* monoclinic AcNpO4 (C2/m): r2SCAN largest atomic moment 1.83 μB
* orthorhombic BaGe2Li (Pnma): PBE formation energy -0.55 eV/atom
* tetragonal BN3Sr3 (P4/mmm): the study of doping limits (r²SCAN, against HSE06's band edges) p-type doping limit above the valence-band top -0.12 eV, n-type doping limit below the conduction-band bottom -0.57 eV
* (001)-oriented orthorhombic Li4S4Ti surface (I222), against: water: band alignment in DD-RSH-CAM (as a correction to r²SCAN+rVV10) margin for making hydrogen at pH 7 by DD-RSH-CAM -1.34 eV, margin for making oxygen at pH 7 by DD-RSH-CAM 3.25 eV, limiting margin for splitting neutral water by DD-RSH-CAM -1.34 eV
* SiC: 4H-SiC with 2 N and 1 Si added, structure 9731df: our DFT code (PBEsol) energy from the start -1.26 eV
* (010)-oriented triclinic Br2F6Na3Ta surface (P-1): r²SCAN+rVV10 surface energy 0.25 J/m2
* tetragonal CuLaPb2Pt (P4/nmm): r2SCAN volume 23.7 Å³/atom
* MoS2: monolayer MoS2 with 2 C and 1 O added, and 2 S removed, structure 2b6597: r2SCAN energy from the start -1.95 eV
* H on Si(111) at −1% strain: VASP (PBE) (remark: counted from the hydrogen-terminated face) added surface stress 0.000 N/m
* (010)-oriented orthorhombic CoErGa2 surface (Cmcm): PET-MAD adsorption energy of whole CH4 by a learned potential, which relaxed the structures -0.30 eV
* 4H polytype of SiC containing 10^18.45 Ga dopant atoms/cm³ after growth at 1400 °C with anion share 1: VASP (PBEsol with hybrid band edges) (remark: in holes, at the solubility limit) log10 of the doping limit per cm³ 14.92
* sulvanite-type Cu3Se4V, neutral point defect v_Se: r2SCAN change of the net moment by a vacancy 0.00 μB
* Mo3Ge4Si2 (Pmmn): r2SCAN density 7.67 g/cm³, cohesive energy 4.87 eV/atom, states at Fermi level 0.121 per eV per atom
* Sc2Au3 (I4/mmm), (112) surface: r2SCAN surface energy 1.33 J/m2
* cubic Al4TbTh (F-43m): r2SCAN (remark: 4f moments left out) magnetic moment 0.00 μB/atom
* polar-phase HfO2 with a vacant 4-coordinated lattice site at Δμ(O) = −4 eV: our DFT code (r²SCAN, Freysoldt) relaxation energy of the first electron 1.16 eV, binding energy 0.000 eV
* T2-B2Mo5Si: r²SCAN+rVV10 volume 12.5 Å³/atom [measured: volume 12.46 Å³/atom (diffraction)]
* monoclinic F5OTaTl2 (Cm): r²SCAN+rVV10 hole self-trapping energy 1.08 eV, depth of the self-trapped hole's level 2.88 eV, hole hopping barrier 0.58 eV
* (10-11)-oriented WC-type SeZr surface: r2SCAN surface energy 1.41 J/m2
* TiSb2 (I4/mcm), (110) surface: PBE surface energy 0.90 J/m2
* tetragonal ordered Na0.5Li1.5Se (P-4m2): r²SCAN+U ΔSCF estimate, scaled to measurement (by force constants at a structure that a learned potential relaxed and DFT didn't) estimated energy of Eu²⁺'s 5d-4f emission 2.18 eV
* tetragonal Ga6HZr2 (I4/mmm): r2SCAN volume 15.7 Å³/atom
* cubic LaTe (Pm-3m): PBE largest atomic moment 0.25 μB, magnetisation 0.09 T, size of the spin polarisation at Fermi level 9 %, lead of parallel spins over the best other order 15 meV per magnetic atom
* (001)-oriented orthorhombic AgAuPd surface (Imm2): r2SCAN surface energy 1.27 J/m2